[B3LYP] tetragonal TlInTe2 (I4/mcm): volume = 38 Å³ per atom; vs experimental value: volume 32.38 Å³/atom (diffraction)